ordered In₀.₅Ga₀.₅Se (space group P-6m2, No. 187)
functional: r2SCAN+D3(BJ)-ATM
theoretical direct gap E_g,dir: 1.037 eV

Sc₃C₂Br (space group P-3m1, No. 164), using the Sc₃C₂Cl cell parameters
functional: r2SCAN meta-GGA
theoretical direct gap E_g,dir: 0.791 eV

SnGeSTe (space group R3m)
functional: HSE06@PBE
theoretical direct gap E_g,dir: 0.523 eV

Mo₂Se₂STe, ultrathin sheet
functional: HSE06 hybrid DFT
theoretical direct gap E_g,dir: 1.915 eV

GeSi₂ (space group P-3m1, No. 164), -3.6% (0001) biaxial strain, out-of-plane dimension fixed
functional: GFN1-xTB (tight binding)
remark: doubtful: the gap is so narrow that the bands may be crossed or inverted
theoretical direct gap E_g,dir: 0.518 eV

wurtzite BP
functional: LAK
theoretical direct gap E_g,dir: 3.097 eV
observed: BP (F-43m): smallest direct gap 4.25 eV (film, photo- and electroreflectance)

K₂CdF₂Cl₂ (space group P4/mmm, No. 123)
functional: HSE06@PBE
theoretical direct gap E_g,dir: 5.521 eV

LiAgTa₂O₆ (space group R3, No. 146), (0001) biaxial strain, ε = -1.5%
functional: HSE06@PBE
theoretical direct gap E_g,dir: 4.115 eV

YScN₂ (space group C2/m, No. 12), uniaxial [100] strain of +1.6%
functional: PW91
remark: doubtful: the gap is so narrow that the bands may be crossed or inverted
theoretical direct gap E_g,dir: 0.674 eV

LaOF (space group R-3m, No. 166), using the YOF cell parameters
functional: HSE03
theoretical direct gap E_g,dir: 5.750 eV

ZrSiO₄ (space group P4/nbm, No. 125)
functional: GW (G0W0@PBE)
theoretical direct gap E_g,dir: 5.195 eV

alpha-quartz SiO₂ (space group P3₁21, No. 152), (0001) biaxial strain, ε = -1.2%
functional: HSE06@PBE
theoretical direct gap E_g,dir: 8.018 eV
observed: unstrained SiO2 (P42/mnm): optical gap 8.75 eV (single crystal, 290 K, optical absorption threshold)

PtS₂ (space group P-3m1, No. 164), uniaxial [1-100] strain of -1.6%
functional: PBE0
theoretical direct gap E_g,dir: 1.979 eV

Mg₃In₂N₄ (space group C2/c, No. 15)
functional: HSE06@PBE
theoretical direct gap E_g,dir: 1.110 eV

ordered In₀.₅Al₁.₅O₃ (space group Cm, No. 8)
functional: HSE06@PBE
theoretical direct gap E_g,dir: 5.073 eV

cubic perovskite CaHfO3 (space group Pm-3m), at 1.5 GPa
functional: HSEsol
theoretical direct gap E_g,dir: 5.635 eV

LaYO₃ (space group P-3m1, No. 164), (0001) biaxial strain, ε = +2.4%
functional: HSE06@PBE
theoretical direct gap E_g,dir: 5.671 eV

ordered W₀.₅Mo₀.₅O₃ (space group P4cc, No. 103), (001) biaxial strain, ε = -0.75%
functional: PBE0@PBE
theoretical direct gap E_g,dir: 3.179 eV

anti-Ruddlesden-Popper Ba₄Sb₂O (space group I4/mmm, No. 139)
functional: SCAN
theoretical direct gap E_g,dir: 0.931 eV

Sr₂TiPbO₆ (space group Amm2, No. 38), at a pressure of 3 GPa
functional: HSEsol
theoretical direct gap E_g,dir: 3.006 eV

hexagonal diamond Si (space group P63/mmc)
functional: GW (G0W0@PBE)
theoretical direct gap E_g,dir: 1.601 eV
observed: Si (Fd-3m): smallest direct gap 3.29 eV (at 300 K, by electroreflectance, on a single crystal)

WSSe (space group P-6m2, No. 187)
functional: vdW-DF
theoretical direct gap E_g,dir: 1.086 eV
observed: WSSe (alloy, P63/mmc): optical gap 1.77 eV (1 layer, micro-photoluminescence peak)

rutile TiO₂ (space group P4₂/mnm, No. 136), uniaxial [100] strain of -1%
functional: GW (G0W0@PBEsol)
theoretical direct gap E_g,dir: 3.370 eV
observed: unstrained TiO2 (rutile, P42/mnm): smallest direct gap 3.2 eV

parascandolaite (KMgF₃), uniaxial [110] strain of +3%, laterally clamped
functional: HSE06@PBE
theoretical direct gap E_g,dir: 9.531 eV